DFT results

Q: What does PET-OMat-S (machine-learned potential) give for NaBiCl₆ (R3̄m)?
A: The formation enthalpy is -0.9 eV/atom.

Task: estimate the SevenNet-0+D3(BJ) (machine-learned potential) result for NaAlSe₂ (P3̄m1).
Answer: bulk modulus B 55 GPa

Q: What does DFT-LDA give for TaPtS₄ (P2/m)?
A: The DOS within ~0.2 eV of EF is 0.523 states/eV per atom.

Task: estimate the DD-r2SCANH result for Al₃B₃N₃SbP₂ (P31m) (+1.5% (0001) biaxial strain).
Answer: theoretical minimum direct band gap 1.389 eV and optical transition energy (median) 6.510 eV

Q: What does SG4 give for Ni₂Mo₂AgCu₃ (P4mm) (with the lattice vectors of Ti₂Mo₂AgCu₃)?
A: The DOS within ~0.2 eV of EF is 1.050 states/eV per atom.

Q: What does GGA-PBEsol give for HgGa₂Te₂Se₂ (P1)?
A: The atomic volume is 28 Å³/atom.

Q: What does r²SCAN give for Gd₂Li₂In (P4/mbm) (remark: without LO-TO splitting)?
A: The highest-frequency Γ mode without LO–TO splitting is 382 cm^-1.

Q: What does PET-MAD-S 1.6 (machine-learned potential) give for Ba2Rh2Zn (C2/c)?
A: The formation enthalpy is -0.4 eV/atom.

Task: estimate the EAM (force field) result for Ni3Cu5 (P4mm).
Answer: atomic volume 11 Å³/atom

Q: What does HSE give for cesium hexachlorocerate(IV) (Cs₂CeCl₆) (P3̄m1)?
A: The theoretical minimum direct band gap is 3.397 eV, the G_VRH is 4.86 GPa, the isotropic Young's modulus in the Voigt–Reuss–Hill (VRH) scheme is 12.80 GPa, the elastic stiffness c11 is 22.43 GPa, the elastic stiffness c12 is 8.75 GPa and the elastic stiffness c13 is 6.67 GPa.

Task: estimate the DFT-LDA result for C52H46O4 (P-1) (at 4 GPa).
Answer: theoretical Eg 1.6 eV

Task: estimate the GAM result for Hg₂Cd₂STe₃ (Pmmm).
Answer: atomic volume 30 Å³/atom

Q: What does GGA-PBEsol give for RbLiGeF₆ (P312)?
A: The G_VRH is 14.08 GPa, the isotropic Young's modulus in the Voigt–Reuss–Hill (VRH) scheme is 36.49 GPa, the elastic stiffness c11 is 51.45 GPa, the elastic stiffness c12 is 21.48 GPa and the elastic stiffness c13 is 18.72 GPa.

Q: What does r2SCAN+rVV10 give for CaGa₂Se₂Te₂ (Cccm) (+3.6% biaxial strain parallel to (001), zero out-of-plane strain)?
A: The theoretical minimum direct band gap is 1.354 eV.

Task: estimate the CHGNet 0.3.0 (machine-learned potential) result for CsRb₂RhO₄ (I4̄m2) (-1% [001] uniaxial strain).
Answer: atomic volume 23 Å³/atom

Task: estimate the BLYP result for Pd7AgCuSn3 (Imm2) (remark: doubtful: it includes the strain energy of another functional's geometry).
Answer: formation enthalpy -0.2 eV/atom

Task: estimate the MACE-MPA-0 (machine-learned potential) result for ZrAu₃ (Pmmn) (+1.5% (010) biaxial strain).
Answer: atomic volume 19 Å³/atom

Q: What does r²SCAN give for Ag₂Cu₃CoSn₂ (Pm) (P = 8 GPa)?
A: The DOS within ~0.2 eV of EF is 0.453 states/eV per atom.

Q: What does DFT-LDA give for Nb₂VPt (P4₂/mmc) (ferromagnetic order)?
A: The DOS within ~0.4 eV of EF is 1.179 states/eV per atom and the maximum local spin moment is 0.000 μB.

Q: What does DFT-LDA give for Co10CuPd (Cm)?
A: The DOS within ~0.4 eV of EF is 1.066 states/eV per atom, the electron spin polarization in an energy window around EF is -39.99 % and the maximum local spin moment is 1.608 μB.

Q: What does rVV10 give for C₁₄H₁₀B₂Cl₄O₄ (P1̄) (remark: without LO-TO splitting)?
A: The highest-frequency Γ mode without LO–TO splitting is 3125 cm^-1.

Q: What does HSE give for CrCo₃S₄ (P4̄3m) (+2% (001) biaxial strain) (remark: doubtful: the average over energy may be far from the value at the Fermi level itself, and can even change the other way)?
A: The DOS within ~0.2 eV of EF is 0.259 states/eV per atom.

Q: What does PET-MAD-S 1.6+D3(BJ) (machine-learned potential) give for MgY2Se4 (Ama2)?
A: The E − E(I4̄ ordering) is 16.33 meV/atom.

Q: What does MACE-MPA-0 (machine-learned potential) give for cubic Laves phase ScCo₂?
A: The formation enthalpy is -0.4 eV/atom.
As measured, ScCo2 (Fd-3m) has a formation enthalpy of -97.49 kJ/mol (powder, direct synthesis calorimetry).